Computed values

β′-CdAg, at the lattice parameters of MgAg by PBEsol -> calculated band-gap energy 0.00 eV; vs expt.: unstrained CdAg (Pm-3m): band gap 0 eV (metallic, no gap)
InAlO3 (R3c) by PBE -> V/N 10.5 Å^3/atom
Li-Ag compound LiAg2 (#10), under uniaxial strain of +1.5% in the [010] direction, other dimensions fixed by SevenNet-l3i5 (machine-learned potential) (remark: without LO-TO splitting) -> highest-frequency Γ mode without LO–TO splitting 342 cm^-1
SnGe2Sb2S6 (R3m) by MS2 (remark: doubtful: it includes the strain energy of another functional's geometry) -> formation energy -0.18 eV/atom
titanium tantalum oxide TiTaO4 (#115) by PBEsol -> V/N 10.1 Å^3/atom
lithium chloride LiCl (#186) by LDA -> electron effective mass m* 0.51 mₑ
strontium ruthenium tin oxide Sr2RuSnO6 (#87), under uniaxial strain of +1.5% in the [110] direction by MACE-MPA-0 (machine-learned potential) -> strain energy 1.509 meV/atom, stress along the uniaxial loading direction (positive for tension) 2.398 GPa
α-NiS (#194), ε_biax = +2.4% in the (0001) plane by PET-OMat-S (machine-learned potential) -> strain energy 8.643 meV/atom, average in-plane stress (σxx + σyy)/2 (tensile > 0) 4.251 GPa
wurtzite GaAs (#186) by r²SCAN (remark: without LO-TO splitting) -> highest-frequency Γ mode without LO–TO splitting 271 cm^-1; vs expt.: GaAs (P63mc): highest zone-centre phonon 267 cm⁻¹ (nanostructure, Raman scattering at room temperature)
FeB-type HfSi (#62), under uniaxial strain of +2% in the [100] direction by PBEsol -> DOS within ~0.2 eV of EF 0.236 states/eV per atom, strain energy 3.697 meV/atom, stress along the uniaxial loading direction (positive for tension) 3.573 GPa
fluorite-type PtSn2 by r²SCAN -> V/N 22.8 Å^3/atom; vs expt.: volume 22.25 Å³/atom (diffraction)
GeVCSn (P3m1) by PBEsol -> a-axis lattice constant 3.415 Å, lattice parameter c 7.019 Å, density ρ 5.957 g/cm^3, average nearest-neighbor distance 2.126 Å
HfSi2O6 (#21), +3.6% [100]/[010] shear strain by LDA -> average nearest-neighbor distance 1.647 Å, shortest bond length from Hf to its first coordination sphere 1.911 Å, longest center-to-vertex distance in the Hf coordination polyhedron 1.924 Å
Co-Ag-Cu compound CoAg2Cu (#187), +1% equibiaxial strain in (0001), other strain components zero by WC -> DOS within ~0.2 eV of EF 0.801 states/eV per atom, average Fermi velocity 4.063 10⁵ m/s, spin polarization P close to the Fermi level -61.22 %, maximum local spin moment 1.915 μB
manganese nickel indium antimonide Mn2Ni4InSb (#166) by PET-OMat-S (machine-learned potential) -> V/N 13.8 Å^3/atom
titanium chromium carbide TiCr4C5 (#166) by PET-OMat-S (machine-learned potential) -> frequency of the lowest Γ-point optical mode (negative values denote imaginary frequencies) 90.92 cm^-1